Calculated properties

In the lab, NiS (P63/mmc) shows a volume of 13.60 Å³/atom (diffraction). CHGNet 0.3.0 (machine-learned potential) predicts that alpha-NiS (space group P63/mmc) has a volume of 13.3 Å³/atom. PBEsol predicts that sigma-Ta<sub>2</sub>Al (space group P4<sub>2</sub>/mnm, #136) has a density of states within about 0.4 eV of the Fermi level of 0.623 states/eV per atom. WC gives GeSiO4 (space group Cmmm) a volume of 8.8 Å³/atom. In the lab, Ta (Im-3m) shows a C44 of 81.8 GPa (single crystal, 298 K), a Poisson's ratio of 0.342 (bcc, 298 K), a longitudinal speed of sound of 4159 m/s (293 K), a transverse speed of sound of 2036 m/s, or 2.036 km/s (293 K) and a Debye temperature of 246 K (compiled low-temperature limit). PBE gives bcc Ta an elastic constant C44 of 80.80 GPa, a Poisson's ratio (Hill average) of 0.343, a longitudinal speed of sound in a polycrystal of 4.169 km/s, a transverse speed of sound in a polycrystal of 2.039 km/s and an elastic Debye temperature of 259.2 K. PBEsol gives AgCuCl<sub>2</sub> (space group R3m, #160) a mean electron mass of 0.24 m_e. MACE-MPA-0 (machine-learned potential) predicts that Co<sub>2</sub>Fe<sub>3</sub> (space group C2/m, #12) has an energy of formation of -0.01 eV/atom. rev-vdW-DF2 predicts that ordered SnS0.25Se0.25Te0.5 (space group Pm) (in the Ge4SSeTe2 lattice) has a mean distance to the nearest neighbour of 2.779 Å and a mean distance from the Sn site to its 3 nearest neighbours of 2.819 Å. r2SCAN gives SbNb<sub>2</sub>VO<sub>10</sub> (space group Pm, #6) an energy of formation of -2.39 eV/atom. LDA gives CuSnO<sub>2</sub> (space group P4mm, #99) a density of states within about 0.2 eV of the Fermi level of 0.458 states/eV per atom and a mean Fermi velocity of 3.146 10⁵ m/s. vdW-DF-C09 predicts that In<sub>4</sub>Te<sub>2</sub>SeS (space group P3m1, #156) has an energy of formation of -0.40 eV/atom. HSE03 gives Mo3WS8 (space group Imm2) a computed band gap of 1.28 eV. PBEsol gives InGaN<sub>2</sub> (space group Cm, #8) a bulk modulus of 157 GPa. PBE+D4 predicts that Al2B2N3As (space group R3m) (at 1 GPa) has a volume of 10.1 Å³/atom. PBE gives TaNbP2 (space group Pmm2) a density of states within about 0.2 eV of the Fermi level of 0.179 states/eV per atom, a shear modulus (Hill average) of 122.3 GPa, a Young's modulus (Hill average) of 303.0 GPa, a Poisson's ratio (Hill average) of 0.238, a longitudinal speed of sound in a polycrystal of 6.397 km/s and a transverse speed of sound in a polycrystal of 3.750 km/s. r2SCAN predicts that SrHg (space group Pm-3m) has a density of states within about 0.2 eV of the Fermi level of 0.622 states/eV per atom and a mean Fermi velocity of 6.773 10⁵ m/s. PET-MAD-S 1.6 (machine-learned potential) gives LiCaPb<sub>2</sub> (space group F-43m, #216) an energy of formation of -0.30 eV/atom. When HfSiO4 (I41/amd) is measured, the volume is 10.73 Å³/atom (diffraction). PET-MAD-S 1.6+D3(BJ) (machine-learned potential) predicts that HfSiO<sub>4</sub> (space group I4<sub>1</sub>md, #109) has a volume of 10.1 Å³/atom. PET-OMat-S (machine-learned potential) predicts that Sb<sub>4</sub>AlP<sub>2</sub>As<sub>3</sub> (space group I-4m2, #119) has a lowest optical phonon at the zone centre (negative if imaginary) of -48.11 cm⁻¹. In the lab, NbN (P-6m2) shows a volume of 10.44 Å³/atom (diffraction). PBE predicts that WC-type NbN (space group P-6m2) has a volume of 10.9 Å³/atom. r2SCAN predicts that In<sub>4</sub>P<sub>3</sub>As (space group Pmm2, #25) has a hole mass (harmonic mean over directions) of 0.133 m_e. In the lab, Ir (Fm-3m) shows a shear modulus of 214 GPa, a Young's modulus of 515 GPa (fcc), a C11 of 580 GPa (fcc, 298 K) and a C12 of 242 GPa (fcc, 298 K). LDA gives fcc Ir (space group Fm-3m, #225) a density of states at the Fermi level of 0.890 states/eV per atom, a mean Fermi velocity of 8.256 10⁵ m/s, a shear modulus (Hill average) of 251.9 GPa, a Young's modulus (Hill average) of 626.4 GPa, an elastic constant C11 of 674.0 GPa and an elastic constant C12 of 273.1 GPa. SevenNet-0 (machine-learned potential) predicts that Ba2HfZrO6 (space group P4/mmm) has a volume of 15.1 Å³/atom. PBEsol predicts that Nb2TaGeO8 (space group Pmm2) (at 4 GPa) has a density of states within about 0.4 eV of the Fermi level of 0.368 states/eV per atom. PBEsol predicts that MnZnS2 (space group Cm) (-0.75% biaxial strain in the (010) plane) has a lattice constant a of 6.439 Å, a lattice constant b of 3.840 Å, a lattice constant c of 6.620 Å, a density of 3.953 g/cm³, a mean distance to the nearest neighbour of 2.298 Å and a shortest distance from Mn to its first shell of neighbours of 2.289 Å. PET-OMat-S (machine-learned potential) predicts that PdCo<sub>3</sub> (space group P-6m2, #187) has a lowest optical phonon at the zone centre (negative if imaginary) of 90.49 cm⁻¹. r2SCAN gives an atomically thin sheet of MgCl<sub>2</sub> an electron affinity of 1.58 eV. PBE predicts that CaZn<sub>2</sub>S<sub>2</sub>Te (space group Imm2, #44) (remark: doubtful) has a static permittivity of 10.1. PET-OMAD-S+D3(BJ) (machine-learned potential) predicts that In<sub>2</sub>SeS (space group P-3m1, #164) has a bulk modulus of 38 GPa. HSE06 gives La2YTaO7 (space group Cmmm) a computed smallest direct gap of 4.792 eV. PBEsol predicts that Ta<sub>2</sub>Nb<sub>3</sub>N<sub>5</sub> (space group C2/m, #12) has a volume of 10.5 Å³/atom. LDA predicts that CaZrC4 (space group P-1) has a computed band gap of 0.00 eV. r2SCAN gives TiNb<sub>2</sub>CN<sub>2</sub> (space group P3m1, #156) (+2.4% uniaxial strain along [11-20]) a computed band gap of 0.00 eV.